Formula, Symmetry, Case, Theory, Result, lab value
Ti-Mo-Ga compound TiMo2Ga9, No. 69, -, r²SCAN+rVV10, ΔHf -0.23 eV/atom, -
bismuth gallium aluminum arsenide BiGa2Al3As6, No. 156, lattice fixed to that of InGa2Al3As6, HSE, computed bandgap energy 0.64 eV, -
MgZr4Zn, P4/mmm, -, GGA-PBEsol, softest optical mode frequency at q = 0 (negative if unstable) 73.20 1/cm; phonon-limited in-plane resistivity ρab at 300 K 75.73 μΩ-cm; phonon resistivity ρph parallel to c at T = 300 K 122.8 μΩ-cm; dimensionless electron–phonon coupling λel-ph 0.799; conduction-electron mean free path at 300 K 1.925 nm, -
SbSO, I4/mmm, -1% uniaxial strain along [110], HSE, E_strain 1.132 meV/atom; tension-positive uniaxial stress -2.101 GPa, -
Rh-Ni-Ga compound Rh3NiGa2, No. 164, +2.25% shear deformation between [0001] and [11-20], r²SCAN, density of states within about 0.2 eV of the Fermi energy 0.500 states/eV per atom; spin polarization near EF -61.10 %; maximum local spin moment 1.040 Bohr magnetons; E_strain 1.814 meV/atom; shear component of the stress tensor 1.908 GPa, -
cesium lithium iridium chloride Cs2LiIrCl6, No. 164, -, evGW0@r²SCAN, computed direct band gap 5.147 eV, -
cesium rubidium zinc telluride CsRbZnTe, No. 216, -, WC, effective mass of electrons 0.30 m_0, -
L12 PdCu3, No. 221, P = 4.5 GPa, MEAM (force field), softest optical mode frequency at q = 0 (negative if unstable) 132.9 1/cm, -
WIrTiAl, F-43m, -, MACE-MPA-0 (machine-learned potential), bulk modulus 220 GPa, -
WSCl4, P-1, -, PET-MAD-S 1.6+D3(BJ) (machine-learned potential), volume 25.6 Å³ per atom, volume 26.27 Å³/atom (diffraction)
rubidium silver telluride RbAgTe, No. 187, -, MN15-L, harmonic average of the effective mass of holes over crystal directions 0.255 m_0, -
Sc-Hf compound ScHf5, No. 189, -, HSE, ΔHf -0.02 eV/atom, -
InAlBP3, No. 156, -, GGA-PBEsol, softest optical mode frequency at q = 0 (negative if unstable) 59.46 1/cm, -
hafnium zirconium ruthenium arsenide HfZrRu2As2, No. 115, -, HSE, "elastic modulus C33 239.0 GPa; elastic modulus C44 56.41 GPa; VRH Poisson's ratio 0.359; speed of sound (longitudinal, polycrystalline) 5.039 km s⁻¹; speed of sound (shear waves, polycrystal) 2.365 km s⁻¹; θD from elastic constants 300.1 K", -
Mg-Ni-Au compound Mg2NiAu3, No. 166, -, PET-OMat-S (machine-learned potential), isotropic shear modulus μ (Hill approximation) 36.59 GPa; Young's modulus (Voigt–Reuss–Hill average) 98.51 GPa; elastic modulus C11 164.8 GPa; elastic modulus C12 92.11 GPa; elastic modulus C13 70.48 GPa; elastic modulus C33 166.3 GPa, -
ScBiS2, C2/c, -, r²SCAN, softest optical mode frequency at q = 0 (negative if unstable) 11.38 1/cm, -